DFT results

1. niobium vanadium oxide (Nb3VO5) (P-1, no. 2): r²SCAN+U volume per atom 12.3 Å³ per atom
2. HfSnGeO6 (P4_2nm, no. 102): r2SCAN volume per atom 11.3 Å³ per atom
3. YCu2Ga (Fm-3m): LDA volume per atom 15.4 Å³ per atom
4. Ag4CdSn intermetallic (F-43m, no. 216): r2SCAN volume per atom 19.9 Å³ per atom
5. calcium copper phosphide (CaCuP) (P6_3/mmc, no. 194): r²SCAN+rVV10 volume per atom 18.1 Å³ per atom
6. gallium selenide (Ga2Se5) (C2/m, no. 12): r²SCAN+rVV10 volume per atom 24.9 Å³ per atom
7. Cs2RbHf3Ge3SbO16 (Cm, no. 8): r²SCANh volume per atom 20.9 Å³ per atom
8. SrHfZr2N4 (R-3m): r2SCAN volume per atom 13.1 Å³ per atom
9. cubic BaTiO3: r²SCAN+rVV10 volume per atom 12.6 Å³ per atom [expt.: volume = 12.89 Å³/atom (diffraction)]
10. scandium bromide (ScBr3) (R-3c, no. 167): r2SCAN volume per atom 29.2 Å³ per atom
11. BiAs3O6 (P4_332, no. 212): HSE06 volume per atom 18.4 Å³ per atom
12. manganese iron silicide (Mn5Fe3Si16) (P4/mmm, no. 123): r2SCAN volume per atom 12.6 Å³ per atom
13. Ga2SnGeO7 (P-1): HSE06 volume per atom 10.3 Å³ per atom
14. SrNi3Sb2As (P4_2/mmc, no. 131): r2SCAN volume per atom 21.9 Å³ per atom
15. Ba13Sn5Te12 (P-3m1): PBEsol volume per atom 39.7 Å³ per atom
16. TlBa6Zr6TaO21 (R-3, no. 148): r2SCAN volume per atom 14.7 Å³ per atom
17. CaSb2S4 (Pnma): r²SCAN+rVV10 volume per atom 25.1 Å³ per atom
18. WAl2C2 (P63/mmc): HSE06 volume per atom 11.2 Å³ per atom
19. ScTiGaAl5 intermetallic (P4/mmm, no. 123): r2SCAN volume per atom 16.2 Å³ per atom
20. TaO(AsO4) (P2_12_12_1, no. 19): r2SCAN volume per atom 15.2 Å³ per atom
21. NbSi2AsP3 (R3m, no. 160): r²SCAN+rVV10 volume per atom 20.0 Å³ per atom
22. beryllium thorium oxide (BeThO3) (Pm-3m, no. 221): HSE06 volume per atom 9.5 Å³ per atom
23. Nb3O5F4 (P1, no. 1): r²SCAN+rVV10 volume per atom 15.3 Å³ per atom
24. MgAuGa intermetallic (Pnma, no. 62): r2SCAN volume per atom 18.0 Å³ per atom [expt.: MgAuGa (P-62m): volume = 17.62 Å³/atom (296 K, diffraction)]